Computed values

Calculations on ReIr3Pt2 (space group P2/m, No. 10) with r2SCAN yield a volume of 14.6 Å³/atom.

With r2SCAN, we obtain for Co2Pt3Ga (space group Immm, No. 71) a volume of 13.8 Å³/atom.

With r2SCAN, we obtain for ordered Zn2In0.5Al0.5AsSe2 (space group C2, No. 5) a volume of 23.8 Å³/atom.

With r2SCAN, we obtain for Mn2IrB5 (space group P-3m1, No. 164) a volume of 8.4 Å³/atom.

With HSE06, we obtain for orthorhombic CaSnO3 a volume of 12.3 Å³/atom. In experiments on CaSnO3 (Pnma), the volume is 12.42 Å³/atom (diffraction).

Calculations on Ni3OsAs4Se4 (space group P1, No. 1) with OFR2 yield a volume of 16.7 Å³/atom.

With r2SCAN+rVV10, we obtain for Sc3TaN4 (space group Cmmm, No. 65) a volume of 10.9 Å³/atom.

With r2SCAN+U, we obtain for WO3 (space group Pna2_1, No. 33) a volume of 15.1 Å³/atom. In experiments on WO3 (P21/c), the volume is 13.24 Å³/atom (diffraction).

Calculations on MgF2 (space group P-3m1) with HSE06 yield a volume of 14.1 Å³/atom. As measured, MgF2 (P42/mnm) has a volume of 10.87 Å³/atom (diffraction).

With r2SCAN, we obtain for Zr8OsW15O64 (space group R3, No. 146) a volume of 17.7 Å³/atom.

With r2SCAN, we obtain for Ca3Ni2 (space group R-3, No. 148) a volume of 24.6 Å³/atom.

Calculations on Ta5Ni35CuIn5Te4 (space group Amm2, No. 38) with r2SCAN yield a volume of 13.3 Å³/atom.

Calculations on pyrochlore Lu2V2O7 (space group Fd-3m, No. 227) with HSE06 yield a volume of 11.0 Å³/atom.

Calculations on ordered Ta2SiTe2.5S1.5 (space group P1, No. 1) with r2SCAN+rVV10 yield a volume of 23.4 Å³/atom.

With r2SCAN, we obtain for CsNi8Si8 (space group P4/m) a volume of 15.8 Å³/atom.

Calculations on PdTi9O20 (space group I-4, No. 82) with r2SCAN yield a volume of 11.5 Å³/atom.

With r2SCAN, we obtain for Y5Cu4Zr10N20 (space group C2/m, No. 12) a volume of 13.9 Å³/atom.

Calculations on Cs4ZnSe3 (space group Pnma, No. 62) with r2SCAN+rVV10 yield a volume of 41.0 Å³/atom.

With r2SCAN+rVV10, we obtain for Rb3Li2CuZn3TeS5 (space group Imm2) a volume of 22.2 Å³/atom.

With r2SCAN, we obtain for Sc4TiGe3 (space group P-31m, No. 162) a volume of 19.3 Å³/atom.

Calculations on Mg2Zn16P6Se9 (space group C222, No. 21) with r2SCAN+rVV10 yield a volume of 20.7 Å³/atom.

With r2SCAN, we obtain for Ba2YO3F (space group P4/nmm, No. 129) a volume of 18.6 Å³/atom.

Calculations on Li3In2AlTe6 (space group I-42d, No. 122) with r2SCAN+rVV10 yield a volume of 31.6 Å³/atom.

With PBEsol, we obtain for Ta6CN2 (space group P312, No. 149) a volume of 13.2 Å³/atom.